Calculated properties

Au1 In1 Sb2 (space group C2/m) was studied in MACE-MPA-0 (machine-learned potential) (remark: without LO-TO splitting), where its top zone-centre optical mode equals 127 1/cm. Within LDA, SiC (space group P-6m2) (remark: without LO-TO splitting) is found to have a top zone-centre optical mode of 1027 1/cm. In the lab, SiC (3C (zinc blende), F-43m) shows a highest zone-centre phonon of 797.5 cm⁻¹ (292 K, FTIR reflectance). Bi2 Ni1 O6 Sn1 (space group Cm) was studied in MACE-MPA-0 (machine-learned potential) (remark: not the ground state; without LO-TO splitting), where its top zone-centre optical mode equals 631 1/cm. Within GGA-PBE, a two-dimensional structure of Ga1 Sb3 Se4 Te2 (in-plane εxx = εyy = +6%) (remark: without LO-TO splitting) is found to have a top zone-centre optical mode of 209 1/cm. Within LDA, Ge1 Nb1 O8 Sc1 Si1 (space group I-4m2) (remark: without LO-TO splitting) is found to have a top zone-centre optical mode of 1022 1/cm. trigonal Se (space group P3_121) was studied in GGA-PBE (remark: without LO-TO splitting), where its top zone-centre optical mode equals 226 1/cm. When Se (P3121) is measured, the highest zone-centre phonon is 233 cm⁻¹ (trigonal, vibrational spectroscopy). S4 Sn1 Ti1 (space group P-3m1) (ε_biax = +1.6% in the (0001) plane, all other strains zero) was studied in PBE+D3(BJ) (remark: without LO-TO splitting), where its top zone-centre optical mode equals 361 1/cm. fluorite-type CoSi2 (space group Fm-3m) was studied in r²SCAN (remark: without LO-TO splitting), where its top zone-centre optical mode equals 350 1/cm. Within PET-OMAD-S (machine-learned potential), As1 Nb2 O10 Sb1 (space group Pm) (remark: without LO-TO splitting) is found to have a top zone-centre optical mode of 946 1/cm. Within EAM (force field), D022 TiAl3 (space group I4/mmm) (at a pressure of 6 GPa) (remark: doubtful: it relaxed to a cell whose proportions differ from the given one's by over 8%; without LO-TO splitting) is found to have a top zone-centre optical mode of 427 1/cm. I1 K1 (space group Pm-3m) (+2.4% (110) biaxial strain) was studied in GGA-PBE (remark: without LO-TO splitting), where its top zone-centre optical mode equals 68 1/cm. As measured, I1 K1 (Fm-3m) has a highest zone-centre phonon of 101 cm⁻¹ (film, far-infrared transmission). Within RPBE, Si1 Ti1 (space group Cmmm) (remark: without LO-TO splitting) is found to have a top zone-centre optical mode of 344 1/cm. Ga3AlN3Sb (space group P3m1) was studied in MACE-MPA-0 (machine-learned potential) (remark: without LO-TO splitting), where its top zone-centre optical mode equals 641 1/cm. Within PET-OMat-S (machine-learned potential), hcp Ag (remark: without LO-TO splitting) is found to have a top zone-centre optical mode of 158 1/cm. Within LDA, chalcopyrite CdGeAs2 (+0.75% (001) biaxial strain) (remark: without LO-TO splitting) is found to have a top zone-centre optical mode of 262 1/cm. In the lab, CdGeAs2 (I-42d) shows a highest zone-centre phonon of 274 cm⁻¹ (at room temperature, by Raman scattering, on a slice of an ingot). Within PBE+D3(BJ), WS2 (space group P63/mmc) (at 2 GPa) (remark: without LO-TO splitting) is found to have a top zone-centre optical mode of 444 1/cm. As measured, WS2 (P63/mmc) at ambient pressure has a highest zone-centre phonon of 438.3 cm⁻¹ (powder, 300 K, infrared reflectance). CaCd4La (space group F-43m) was studied in PET-MAD-S 1.6 (machine-learned potential) (remark: without LO-TO splitting), where its top zone-centre optical mode equals 173 1/cm. Within MACE-MPA-0 (machine-learned potential), Ge2 Pb1 Si1 (space group P3m1) (remark: without LO-TO splitting) is found to have a top zone-centre optical mode of 316 1/cm. Within PET-OMat-S (machine-learned potential), SiSn (space group F-43m) (remark: without LO-TO splitting) is found to have a top zone-centre optical mode of 336 1/cm. Within GGA-PBE, spinel Si3N4 (remark: without LO-TO splitting) is found to have a top zone-centre optical mode of 936 1/cm. Measurements on Si3N4 (P63/m) find a highest zone-centre phonon of 1047 cm⁻¹ (Raman). Within PET-OMAD-S+D3(BJ) (machine-learned potential), Cd1 Rb1 Sb1 (space group P4/nmm) (ε_biax = +2.4% in the (001) plane, all other strains zero) (remark: without LO-TO splitting) is found to have a top zone-centre optical mode of 140 1/cm. As1 In2 P1 (space group P-4m2) (at a pressure of 2 GPa) was studied in rSCAN (remark: without LO-TO splitting), where its top zone-centre optical mode equals 309 1/cm. Within PET-OMat-S+D3(BJ) (machine-learned potential), In2AlSbAs2 (space group P3m1) (+1.6% biaxial strain in the (0001) plane) (remark: without LO-TO splitting) is found to have a top zone-centre optical mode of 340 1/cm. Within LDA, Si3Ge2Sn (space group P3m1) (+0.5% biaxial strain in the (0001) plane) (remark: without LO-TO splitting) is found to have a top zone-centre optical mode of 472 1/cm. Within EAM (force field), Ag1 Co2 Ti1 (space group P-6m2) (remark: without LO-TO splitting) is found to have a top zone-centre optical mode of 302 1/cm. AlAs (space group Pa-3) was studied in GGA-PBEsol (remark: without LO-TO splitting), where its top zone-centre optical mode equals 345 1/cm. In experiments on AlAs (zinc blende, F-43m), the highest zone-centre phonon is 363 cm⁻¹ (Raman). As2 Cd1 (space group I4_122) (+2% (001) biaxial strain) was studied in PW91 (remark: without LO-TO splitting), where its top zone-centre optical mode equals 250 1/cm. Within GGA-PBEsol, antiperovskite Sr3NBi (remark: without LO-TO splitting) is found to have a top zone-centre optical mode of 230 1/cm. Within GFN1-xTB (tight binding), Si2 Sn1 (space group I-4m2) (remark: without LO-TO splitting) is found to have a top zone-centre optical mode of 442 1/cm. Within LDA, N1 Zr1 (space group P6_3/mmc) (remark: without LO-TO splitting) is found to have a top zone-centre optical mode of 661 1/cm. Within PET-OMat-S (machine-learned potential), Os2 Re1 Si2 Y1 (space group Cmmm) (remark: without LO-TO splitting) is found to have a top zone-centre optical mode of 438 1/cm. GaTe (space group R3m) (on the lattice of GaSe) was studied in PBE+D3(BJ) (remark: without LO-TO splitting), where its top zone-centre optical mode equals 323 1/cm. As measured, unstrained GaTe (C2/m) has a highest zone-centre phonon of 284 cm⁻¹ (Raman scattering).